Computed values

Formula; Symmetry; Case; Theory; Remark; Result; expt.
Hg5Se4Te; I-4m2; (100) surface, 4.4 Å film; HSE06; -; calculated band gap 1.75 eV; -
orthorhombic KAuS (potassium gold sulfide); Cmcm; neutral sulfur-site vacancy, 24-atom cell, from the pure elements; r²SCAN; -; formation energy 2.47 eV; -
hexagonal CsMgCl₃ (cesium magnesium chloride); P6₃/mmc; -; PBE0; -; calculated band gap 7.55 eV; band gap = 8.5 eV
monoclinic K₈SnSi₃O₁₂; Pm; -; r²SCAN; doubtful; electron effective mass 0.52 electron masses; -
trigonal MoP (molybdenum phosphide); P3m1; bismuth replacing phosphorus, 1 in 18; PBE; -; density of states within about 0.4 eV of the Fermi level 0.425 states/eV per atom; -
tetragonal Na₅CoSO₂; P4/mmm; neutral boron interstitial defect, 36-atom cell, from the pure elements; PBE; -; formation energy 2.10 eV; -
triclinic intermetallic Li₉Al₄; P1̄; (100) surface plane, 4.3 Å film; PBE; -; "mean distance to the nearest neighbour 2.733 Å; distance between the film's outermost nuclei 4.259 Å; shortest distance between two atoms 2.614 Å"; -
Ba3SnO5; I4/mcm; -; r²SCAN; -; formation energy -2.53 eV per atom; -
ZrV2; I41/amd; Ti substituting for Zr, under -1.2% of biaxial strain in the (001) plane, 1 in 8; PBEsol; -; substitution energy 0.12 eV; -
ScInSi2O7; C2; N substituting for O (site 3 of 4), 1 in 21; PBEsol; -; "calculated widest gap near the Fermi level 2.087 eV; calculated gap between filled and empty levels 0.664 eV"; -
orthorhombic intermetallic AgCuNiSn; Pmn2₁; (100) surface plane, 4.5 Å film; PBE; -; "mean distance to the nearest neighbour 2.639 Å; distance between the film's outermost nuclei 2.857 Å; shortest distance between two atoms 2.607 Å"; -
Al3As2Sb; P3m1; (11-20) surface, 10.3 Å film; r²SCAN; -; electron affinity 4.37 eV; -
tetragonal Ba₂AlTaO₆ (barium aluminum tantalum oxide); P4/mmm; neutral tantalum-site vacancy, 40-atom cell; revPBE; -; "net spin moment of the cell 5 μB; largest spin moment on one atom 0.583 μB"; -
monoclinic Cd₆SeSTe₄; Cm; -; LDA; doubtful: it includes the strain energy of another functional's geometry; energy of mixing from Cd3STe2 and Cd3SeTe2 in the Cm structure 0.027 meV/atom; -
monoclinic In₃Se₂S; Cm; -; PET-OMAD-S+D3(BJ) (machine-learned potential); -; bulk modulus 35 GPa; -
rucklidgeite (PbBi2Te4); R-3m; neutral H interstitial, 28-atom cell, from the pure elements; LDA; doubtful: it includes the strain energy of another functional's geometry; formation energy 0.73 eV; -
NiAs-type TiS; -; (101̄0) surface plane, 11.3 Å film; PBE; -; "mean distance to the nearest neighbour 2.420 Å; distance between the film's outermost nuclei 10.46 Å; shortest distance between two atoms 2.340 Å"; -
hexagonal CsInO₂ (cesium indium oxide); P6₃/mmc; (112̄0) surface plane, 6.8 Å film; PBEsol; -; calculated smallest direct gap 2.112 eV; -
PdCoSi4; P4/mmm; Cu substituting for Co, 12.5% Cu; PBE; -; density of states within about 0.4 eV of the Fermi level 0.251 states/eV per atom; -
rock-salt ScSe; Fm-3m; (001) surface, 10.8 Å film; PBE; -; work function 3.22 eV; -
monoclinic NbW₂S₃Se₃; Cm; nanosheet, 1 layer; r2SCAN+D3(BJ)-ATM; -; density of states within about 0.2 eV of the Fermi level 0.381 states/eV per atom; -
rhombohedral GaFe₃O₆ (gallium iron oxide); R3; -; PBE+U; -; magnetic moment 1.50 μB per atom; -
orthorhombic PdPt₃S₄ (palladium platinum sulfide); Fmmm; -; LDA; doubtful: the gap is so narrow that the bands may be crossed or inverted; calculated band gap 0.04 eV; -
rhombohedral Sc₃AlN₄ (scandium aluminum nitride); R3̄m; -; PBE; -; formation energy -1.69 eV per atom; -
Ga2PAs; P-4m2; (100) surface, 17.7 Å film; PBEsol+D3; -; calculated band gap 0.86 eV; bulk Ga2PAs (alloy, F-43m): band gap = 2.0 eV (300 K)
hexagonal K₂NaSb (potassium sodium antimonide); P6₃mc; -; LDA; -; formation energy -0.42 eV per atom; -
RuRhAgAl; F-43m; (110) surface, 8.7 Å film; PET-OMat-S (machine-learned potential); -; surface energy 1.40 J/m²; -
TaNbO5; P21/m; (010) surface, 9.6 Å film; PBEsol; -; ionization energy 6.19 eV; -
Hf2Sn2Se3S5; Cm; sheet, 1 layer; rVV10; doubtful: the gap is so narrow that the bands may be crossed or inverted; calculated smallest direct gap 0.117 eV; -
TiRuGe (titanium ruthenium germanide); -; (001) thin film, about 12 Å thick (on the ordered crystal's own axes); PBE; -; density of states within about 0.2 eV of the Fermi level 0.468 states/eV per atom; -
trigonal Pt₅S₃Se₇; P3m1; bromine replacing selenium (site 5 of 7), 4.76% Br; r2SCAN+rVV10; -; density of states within about 0.4 eV of the Fermi level 0.264 states/eV per atom; -
θ-Al₂Cu; -; (101) surface plane, 9.4 Å film; PBE; -; work function 4.53 eV; -